Task: estimate the DFT (LDA) result for cubic CsO4Cl [F-43m, no. 216] (under uniaxial strain of -0.5% in the [110] direction) (remark: doubtful).
Answer: hole effective mass mh* harmonically averaged over directions 2.614 m_0

Task: estimate the PBE+D3 result for Cs2SnGeI6 [P4/m, no. 83] (remark: doubtful: it includes the strain energy of another functional's geometry).
Answer: formation energy from the elements -1.37 eV/atom

Q: What does DFT-r2SCAN give for Si5C4Ge [Imm2]?
A: The near-Fermi-level density of states (DOS, window half-width ≈ 0.2 eV) is 0.070 states/eV per atom.

Q: What does SCAN give for wurtzite magnesium telluride ((11-20) plane strained biaxially by +1%)?
A: The volume is 33.9 Å^3/atom.
In experiments on unstrained MgTe (P63mc), the volume is 33.00 Å³/atom (diffraction).

Q: What does PET-OMAD-S (machine-learned potential) give for HfTi3Si4 [Pmmm, no. 47] (under uniaxial strain of +1% in the [010] direction)?
A: The volume is 15.0 Å^3/atom.

Task: estimate the DFT-PBEsol result for cubic perovskite magnesium titanate.
Answer: Voigt–Reuss–Hill shear modulus 91.63 GPa, Young's modulus (Voigt–Reuss–Hill average) 237.4 GPa, C11 363.5 GPa, C12 108.5 GPa and C44 73.27 GPa

Task: estimate the DFT-PBEsol result for rocksalt tantalum carbide [Fm-3m, no. 225] (under uniaxial strain of -1.5% in the [001] direction).
Answer: near-Fermi-level density of states (DOS, window half-width ≈ 0.2 eV) 0.310 states/eV per atom, mean Fermi velocity ⟨vF⟩ 9.653 10⁵ m/s, strain energy per atom 6.580 meV atom⁻¹ and uniaxial stress (tension positive) -12.90 GPa

Task: estimate the DFT-PBEsol result for CdGa2SiO6 [P-6m2, no. 187].
Answer: formation energy from the elements -1.57 eV/atom

Q: What does DFT (LDA) give for anti-K2NiF4-type Ca4P2O ((110) plane strained biaxially by +1.5%) (remark: doubtful)?
A: The ε∞ (isotropic average) is 8.044 and the mean long-wavelength refractive index is 2.836.

Task: estimate the PBE+U result for V2Cl [C222, no. 21].
Answer: near-Fermi-level density of states (DOS, window half-width ≈ 0.2 eV) 0.843 states/eV per atom and mean Fermi velocity ⟨vF⟩ 2.545 10⁵ m/s

Q: What does GW (G₀W₀@PBE) give for AlB3N3P [Imm2, no. 44]?
A: The computed smallest valence-to-conduction band gap at the same k-point is 3.147 eV.

Q: What does SevenNet-l3i5 (machine-learned potential) give for NbBiO5 [Cc]?
A: The formation energy from the elements is -1.59 eV/atom.